Cu₂MnLa (P4/mmm, #123) | LDA (VWN) (remark: not the ground state) | magnetic moment per atom: 0.95 μB/atom
Zr₂SrBaO₆ (I4̄2m, #121) | MACE-MPA-0 (machine-learned potential) (remark: without LO-TO splitting) | ω_max(Γ): 745 cm-1
Tl₂Pt (I4/mcm, #140) | LDA | bulk modulus B0: 95 GPa
SnNiRhMn (F4̄3m, #216), (111) plane strained biaxially by +2% | GGA-PBEsol | magnetic moment per atom: 1.06 μB/atom [lab value: unstrained SnNiRhMn (L2_1 Heusler, Fm-3m): saturation moment per atom 1.01 μB]
BAlAsSb (P3m1, #156) | PET-OMat-S (machine-learned potential) | formation energy per atom: 0.33 eV per atom
hcp Ag (P6₃/mmc, #194), hcp (A3) input geometry | LDA | lattice constant a: 2.834 Å | unit-cell parameter c: 4.630 Å | density: 11.12 g/cm³ | mean nearest-neighbour distance: 2.834 Å | minimum pair distance r_min around Ag sites: 2.834 Å [lab value: a = 2.93, c = 4.79 Å (diffraction); Ag (Fm-3m): density 10.5 g/cm³ (bulk)]
TiGeSi (C2/c, #15), -1% uniaxial deformation along [001] | vdW-DF-C09 | calculated E_gap: 0.00 eV
BiLiMg (F4̄3m, #216) | r2SCAN+D3(BJ) | ν (Hill average): 0.287 | polycrystalline P-wave velocity: 3.308 km s⁻¹ | shear sound speed (polycrystalline): 1.808 km s⁻¹ | Debye temperature from elastic constants: 213.5 K
Bi₃Lu₄P (Pm3̄m, #221), keeping the Lu₄Sb₃P lattice | PET-MAD-S 1.6 (machine-learned potential) | isotropic shear modulus μ (Hill approximation): 45.39 GPa | modulus of elasticity (Hill average): 114.0 GPa | elastic modulus C11: 196.7 GPa | elastic modulus C12: 17.99 GPa | elastic modulus C44: 27.79 GPa | ν (Hill average): 0.255
Pb₆S₅Se (C2/m, #12) | GGA-PBEsol | V/N: 26.2 Å³/atom
TiSnPb₂O₆ (P4/mmm, #123) | GGA-PBEsol (remark: doubtful) | electron effective mass: 0.71 m0
Al₃Ga₅Se₆S₂ (P3m1, #156) | r2SCAN+D3(BJ) | electron effective mass: 0.63 m0